DFT results

compound  space group  method  volume [Å³ per atom]  expt.
NaRuO2  C2/m  DFT (r2SCAN)  10.8  NaRuO2 (R-3m): volume = 10.84 Å³/atom (diffraction)
Zn3WN4  Pmn21  hybrid DFT (HSE06)  12.3  -
CdPb2Sb2  R-3m  r2SCAN+rVV10  29.6  -
antiperovskite Li3OBr  Pm-3m  DFT (r2SCAN)  12.4  volume = 13.35 Å³/atom (diffraction)
Sc5Rh2In4  Pbam  DFT (r2SCAN)  20.5  -
CaZn2Sb2  P-3m1  DFT (r2SCAN)  25.5  volume = 25.50 Å³/atom (diffraction)
TbPdAs  Pnma  DFT (r2SCAN)  19.3  -
Cu8GeS6  Pmn21  HSEsol  15.5  volume = 16.15 Å³/atom (293 K, diffraction)
AgHg2AlS4  I-42m  DFT (r2SCAN)  23.5  -
double perovskite Ca2CoReO6  -  r2SCAN+U  11.6  -
monoclinic hafnium molybdate  C2/c  DFT (r2SCAN)  12.9  -
CuInGeSe4  I-4  r2SCAN+rVV10  25.1  -
Ca3Rh4Ga4  I-43m  DFT (r2SCAN)  19.9  -
HgBi2  P-3m1  r2SCAN+rVV10  32.2  -
ordered RhSn0.5Si0.5  Pmmn  DFT (r2SCAN)  16.5  -
Ba3BP3O12  Ibca  PBE0  15.0  volume = 14.70 Å³/atom (diffraction)
Ca3In4O9  Cmm2  hybrid DFT (HSE06)  16.3  -
2H-barium nickelate  -  DFT (r2SCAN)  13.2  volume = 13.20 Å³/atom (diffraction)
FeTiO3 (iron(II) titanate)  P-1  r2SCAN+U  10.6  FeTiO3 (R-3): volume = 10.53 Å³/atom (diffraction)
antiperovskite Tm3InN  -  DFT (r2SCAN)  20.8  volume = 20.87 Å³/atom (diffraction)
Ni2V4O9  Cc  r2SCAN+U  9.9  -
α-tantalum  -  DFT (r2SCAN)  18.1  volume = 18.01 Å³/atom (diffraction)
Er2O2Te  C2/c  DFT (r2SCAN)  18.8  -
Ca2LaN  I4/mmm  DFT (r2SCAN)  27.8  -
SrNi2Si  Pmmn  r2SCAN+rVV10  18.1  -
K3HgO  P21/m  DFT (r2SCAN)  29.1  -
Na2Zn3Al  R-3m  DFT (r2SCAN)  18.6  -
KPbPS4  Pnma  r2SCAN+rVV10  25.5  volume = 26.24 Å³/atom (diffraction)
antifluorite sodium oxide  -  DFT (r2SCAN)  13.8  volume = 14.25 Å³/atom (diffraction)
Pd2Tl  Pnma  DFT (r2SCAN)  17.4  -
InAlSeS2  P61  r2SCAN+rVV10  24.2  -
SmAgSe2  P-421m  DFT (r2SCAN)  25.8  -